GGA-PBEsol predicts that MgCd2BeSSe3 [Pm] has an atomic volume of 23.7 Å³ per atom. SevenNet-0 (machine-learned potential) predicts that Zr2N [I41/amd] has an atomic volume of 16.8 Å³ per atom. GGA-PBEsol predicts that SrB2PtO6 [R-3] has an atomic volume of 11.4 Å³ per atom. LDA predicts that SeAt [P-1] (remark: doubtful: it relaxed to a cell whose proportions differ from the given one's by over 8%) has an atomic volume of 39.5 Å³ per atom. GGA-PBEsol predicts that Zr2Co2Ni [Immm] has an atomic volume of 14.6 Å³ per atom. N12 predicts that LiNbOsSi [F-43m] has an atomic volume of 13.5 Å³ per atom. GGA-PBEsol gives Sn4Ge7C [P3m1] an atomic volume of 24.6 Å³ per atom. HSE12s predicts that Ti2Fe [Cmcm] has an atomic volume of 14.1 Å³ per atom. GGA-PBEsol gives In4AlAs5 [R3m] an atomic volume of 27.1 Å³ per atom. PET-MAD-S 1.6 (machine-learned potential) predicts that W2VSi2Ge [Cmmm] has an atomic volume of 14.2 Å³ per atom. HSE gives Cu4Sn [I4/m] an atomic volume of 13.9 Å³ per atom. SCAN+rVV10 gives NbNiCuIn [F-43m] an atomic volume of 14.6 Å³ per atom. LDA predicts that GaAl3N2P2 [Pm] (+4.5% axial strain in the [001] direction) has an atomic volume of 14.9 Å³ per atom. r²SCAN predicts that ScYN2 [P2/m] has an atomic volume of 13.1 Å³ per atom. r²SCAN gives chalcopyrite AgGaS2 [I-42d] (+0.75% uniaxial strain along [001]) an atomic volume of 21.6 Å³ per atom. In the lab, unstrained AgGaS2 (I-42d) shows a volume of 21.30 Å³/atom (diffraction). MACE-MPA-0 (machine-learned potential) predicts that Sn2Pb3Se2Te3 [R3m] (-1.6% uniaxial strain along [1-100]) has an atomic volume of 32.1 Å³ per atom. MS2 predicts that CsRbTe [F-43m] has an atomic volume of 56.0 Å³ per atom. GGA-PBEsol gives Sr2Si3Al [P-6m2] an atomic volume of 23.1 Å³ per atom. PBEsol+D3 predicts that Cs2ZnCl4 (cesium tetrachlorozincate) [I4/mmm] has an atomic volume of 29.7 Å³ per atom. r2SCAN+D3(BJ) gives Ga2TeS [P63mc] an atomic volume of 25.9 Å³ per atom. BLYP predicts that MgLaNi2As2 [P-3m1] has an atomic volume of 19.0 Å³ per atom. PET-OMat-S (machine-learned potential) predicts that SiO2 (silica) [P6322] has an atomic volume of 16.2 Å³ per atom. In the lab, SiO2 (P3221) shows a volume of 12.56 Å³/atom (298 K, diffraction). PBE0+SOC predicts that AgGa2PTe2 [I-4m2] has an atomic volume of 26.9 Å³ per atom. HSE predicts that BaPt2As [I-42d] (P = 1.5 GPa) has an atomic volume of 27.1 Å³ per atom. r2SCAN+D3(BJ)-ATM gives wurtzite GaAs [P63mc] an atomic volume of 22.5 Å³ per atom. Experiment gives GaAs (F-43m) a volume of 22.59 Å³/atom (diffraction). vdW-DF-cx gives InNbCu4 [F-43m] (remark: doubtful) an atomic volume of 13.9 Å³ per atom. r2SCAN+rVV10 gives Mg4IrAuIn2 [P-6m2] an atomic volume of 19.8 Å³ per atom. GGA-PBEsol gives Nb2MoPd [P4/mmm] an atomic volume of 16.3 Å³ per atom. LDA gives L21 VFe2Si (P = 7.5 GPa) an atomic volume of 10.2 Å³ per atom. In the lab, VFe2Si (Fm-3m) at ambient pressure shows a volume of 11.15 Å³/atom (diffraction). r²SCAN predicts that FeNiCu2 [P4mm] has an atomic volume of 11.3 Å³ per atom. r²SCAN gives AlPS4 (aluminum thiophosphate) [I-4] an atomic volume of 22.7 Å³ per atom. In the lab, AlPS4 (P222) shows a volume of 23.99 Å³/atom (diffraction). LDA gives GaAl2N3 [I4/mmm] (+1.6% equibiaxial strain in (001)) an atomic volume of 8.7 Å³ per atom.